First-principles data

Q: What does DFT-PBEsol give for MgCdZnS3 [P3m1]?
A: The calculated density is 3.732 g/cm³, the mean distance to the closest neighbouring atom is 2.394 Å, the lattice parameter a is 3.964 Å, the lattice constant c is 9.753 Å and the average of the 4 shortest interatomic distances from the S site is 2.433 Å.

Q: What does LAK give for Pt3In2 [P63/mmc, No. 194]?
A: The cell volume per atom is 20 Å^3/atom.

Q: What does SevenNet-l3i5 (machine-learned potential) give for CdCuAl4O8 [F-43m, No. 216]?
A: The cell volume per atom is 10 Å^3/atom.

Q: What does RPBE give for WIr [P4/mmm]?
A: The theoretical VBM–CBM gap is 0.0 eV.

Q: What does DFT-PBE give for Co2Pt6Zn4Si3 [Cmcm]?
A: The cell volume per atom is 15 Å^3/atom.

Q: What does DFT (LDA) give for Hf2CoPtSi4 [Pm] (+4.5% biaxial strain in the (001) plane)?
A: The cell volume per atom is 16 Å^3/atom.

Task: estimate the DFT-PBEsol result for α-quartz-type carbon dioxide.
Answer: Hill shear modulus 160.4 GPa, E_VRH 378.2 GPa, energy relative to the P6422 phase -157.2 meV per atom, νH 0.179 and longitudinal acoustic velocity (polycrystalline average) 10.98 km s⁻¹
In experiments on CO2 (Pa-3), the Poisson's ratio is 0.26 (80 K) and the longitudinal speed of sound is 2.9 km/s (80 K, sound velocity measurement by Yamashita and Kato). In experiments on CO2 (solid, Pa-3), the Young's modulus is 13.12 GPa (80 K).

Task: estimate the DFT-PBE result for Ba2PbHf3O9 [P4/mmm, No. 123] (at 5 GPa).
Answer: cell volume per atom 14 Å^3/atom